DFT results

According to r2SCAN, Cu₈Ni₂RhRu (I4/mmm) (remark: doubtful: it includes the strain energy of another functional's geometry) has an energy of formation of 0.10 eV per atom.
According to r2SCAN, the CuAg₄ (1 1 0) surface (Pmmm) (t_film = 9.1 Å) (remark: doubtful) has a density of states within about 0.2 eV of the Fermi level of 0.339 states/eV per atom.
According to r2SCAN, a hafnium-on-scandium substitution in NbScAs (P4/nmm) (1-in-8 replacement) has a lattice constant a of 3.848 Å, a lattice constant c of 7.448 Å, a mean distance from the doped site to its 5 nearest neighbours of 2.803 Å and a change in volume per atom of -0.425 %.
According to OFR2, Bi₂ZnZr₆ (P6̄2m) (remark: doubtful: it includes the strain energy of another functional's geometry) has an energy of formation of -0.39 eV per atom.
According to HSE06, neutral phosphorus on the gallium site (site 5 of 6) in AlGa₆P₆As (R3m) (42-atom supercell, elemental reference states) (remark: doubtful: it includes the strain energy of another functional's geometry) has a defect formation energy of 3.36 eV.
At the HSE06 level, neutral niobium on the titanium site in Al₂Nb₅TiC₄ (P3̄m1) (48-atom supercell, elemental reference states) (remark: doubtful: it includes the strain energy of another functional's geometry) shows a defect formation energy of 0.52 eV.
At the r2SCAN level, Mo substituting for V in Sc3VO7 (C2221) (1 in 4) shows a net spin moment of the cell of 1 μB and a largest spin moment on one atom of 0.435 μB.
According to HSE06, SnCdCu₂Se₄ (Fmm2) has a theoretical band gap of 0.63 eV. In experiments on SnCdCu2Se4 (I-42m), the band gap is 0.89 eV.
According to PBEsol, the Al₂Mo₃Ti₃ (101̄0) surface (R32) (t_film = 10.2 Å) has a work function of 4.03 eV.
According to vdW-DF2, the CsC (0 1 0) surface (Pnma) (t_film = 9.8 Å) (remark: doubtful: the cells may differ in a second way, such as a distortion that only some of them made, so their differences needn't come from the stated change) has a theoretical band gap of 1.74 eV.
According to r2SCAN, Al₄Ru₃Pt (P4/mmm) has a density of states within about 0.4 eV of the Fermi level of 0.545 states/eV per atom.
At the MACE-MPA-0 (machine-learned potential) level, the (100) surface of MgPt5Al2 (I4/mmm) (8.0 Å film) shows a surface energy of 1.52 J/m².
At the HSE06 level, the In₂TaTi₃C₂ (112̄0) surface (P3m1) (t_film = 4.7 Å) (remark: doubtful: it includes the strain energy of another functional's geometry) shows a surface energy of 2.38 J/m².
At the SCAN+rVV10 level, AuWTa (P4/nmm) shows a density of states within about 0.2 eV of the Fermi level of 0.663 states/eV per atom.
At the r2SCAN level, a nitrogen-on-sulfur substitution (2-fold site) in In₅As₃S₃ (Pm) (1-in-9 replacement) shows a lattice constant a of 4.187 Å, a lattice constant b of 12.46 Å, a lattice constant c of 6.002 Å, a mean distance from the doped site to its 2 nearest neighbours of 2.084 Å and a change in volume per atom of -0.588 %.
At the HISS+SOC level, the (100) surface of YAlN2 (Pna21) (11.9 Å film) (remark: doubtful: it includes the strain energy of another functional's geometry) shows a surface energy of 1.53 J/m².
According to PET-OMat-S+D3(BJ) (machine-learned potential), ordered Zn₀.₂Cd₀.₂Hg₀.₆S₀.₄Te₀.₆ (Pm) has a volume of 29.7 Å³ per atom.
At the PBEsol level, a neutral indium-site vacancy in AlInMg (I4mm) (27-atom supercell, elemental reference states) (remark: doubtful) shows a defect formation energy of 0.66 eV.
At the HISS level, ordered CoTeCl₀.₅Br₀.₅ (Pmm2) shows a largest spin moment on one atom of 0.958 μB.
At the PBEsol level, a neutral lanthanum-site vacancy (site 1 of 2) in Sn₁₂ScLa₃ (P4/mmm) (32-atom supercell, elemental reference states) (remark: doubtful) shows a defect formation energy of 2.85 eV.
According to HSE06+D3, an isolated sheet of BiSeI (P2₁/m) (number of layers: 3) has a mean distance to the nearest neighbour of 2.932 Å, a height between the outermost atoms of 17.74 Å and a mean spacing of the layers of 6.933 Å.
At the r2SCAN level, the AlNiIrY₂ (1 0 0) surface (Imm2) (t_film = 8.3 Å) shows a work function of 3.45 eV.
At the PET-OMat-S (machine-learned potential) level, a neutral C vacancy in zinc-blende SnC (F-43m) (32-atom cell, C-rich) shows a defect formation energy of 0.37 eV.
According to PBEsol, ordered KScTe₀.₅Se₀.₅S (Cm) has a longitudinal speed of sound in a polycrystal of 4.580 km/s, a transverse speed of sound in a polycrystal of 2.664 km/s and an elastic Debye temperature of 300.3 K.